DFT results

intermetallic ScFe6Co6 (R-3m, No. 166) was studied in r²SCAN, where its volume per atom equals 12 Å^3/atom.

Within r2SCAN+rVV10, the rubidium bismuth tin selenide RbBiSnSe3 (R3m, No. 160) is found to have a volume per atom of 30 Å^3/atom.

the lanthanum aluminum iodide La3AlI3 (Pm-3m, No. 221) was studied in r²SCAN, where its volume per atom equals 38 Å^3/atom.

K2BiRuO6 (R-3) was studied in r²SCAN, where its volume per atom equals 16 Å^3/atom.

Within r²SCAN, BaSrS2 (R-3m) is found to have a volume per atom of 30 Å^3/atom.

Experiment gives Pb2OF2 (P42/nmc) a volume of 19.02 Å³/atom (diffraction). Within r²SCAN, Pb2OF2 (P-3m1, No. 164) is found to have a volume per atom of 17 Å^3/atom.

NaAgO2 (C2/m) was studied in r²SCAN, where its volume per atom equals 13 Å^3/atom.

Within r2SCAN+U, β-mercury(II) chromate is found to have a volume per atom of 15 Å^3/atom.

When LiBeBO3 (P-1) is measured, the volume is 8.54 Å³/atom (293 K, diffraction). Within r²SCAN, LiBeBO3 (P2_1, No. 4) is found to have a volume per atom of 8 Å^3/atom.

the lithium chromium chloride LiCrCl3 (Cc, No. 9) was studied in r2SCAN+rVV10, where its volume per atom equals 20 Å^3/atom.

Within r²SCAN, the cesium cerium niobium oxide CsCeNb2O7 (P4/mmm, No. 123) is found to have a volume per atom of 16 Å^3/atom.

Within r²SCAN, Y4Ni2Ge3Si3 (P6/mmm, No. 191) is found to have a volume per atom of 19 Å^3/atom.